DFT results

Crystal & Symmetry & Case & Theory & Average volume per atom [Å³ per atom] & observed \\
\hline
PdFe & C2/m & - & EAM (force field) & 13.3 & - \\
cubic rubidium hexafluorosilicate & - & +1% strain applied along the [001] axis & DFT (PBEsol) & 16.5 & - \\
ordered Mg$_{0.5}$Zn$_{0.5}$O & P3m1 & -1% isotropic strain within the (0001) plane & rigid-ion Morse (force field) & 11.8 & - \\
GePtS$_{2}$Se$_{2}$ & P3m1 & -3% isotropic strain within the (0001) plane & PBE+D3(BJ) & 19.8 & - \\
Na$_{7}$LiB$_{4}$O$_{10}$ & P1 & +2% isotropic strain within the (001) plane & SevenNet-l3i5 (machine-learned potential) & 11.8 & - \\
MnCoPd & I4mm & - & DFT (PBE) & 13.4 & - \\
In (indium) & Fm-3m & - & r2SCAN meta-GGA & 26.4 & In (I4/mmm): volume 26.02 Å³/atom (diffraction) \\
Li2Fe2PAs & P4mm & no spin & DFT (PBE) & 14.0 & - \\
NdFe3B4O12 & C2 & - & PBE+U & 10.4 & NdFe3B4O12 (R32): volume 10.07 Å³/atom (diffraction) \\
TiYTa2O8 & C2 & - & DFT (PBEsol) & 11.2 & - \\
Ba$_{3}$ZrTi$_{2}$O$_{9}$ & Cmm2 & +0.8% isotropic strain within the (100) plane & PET-MAD-S 1.6 (machine-learned potential) & 13.8 & - \\
orthorhombic platinum silicide & - & +3% isotropic strain within the (100) plane & DFT (PBEsol) & 15.4 & unstrained PtSi (Pnma): volume 14.95 Å³/atom (diffraction) \\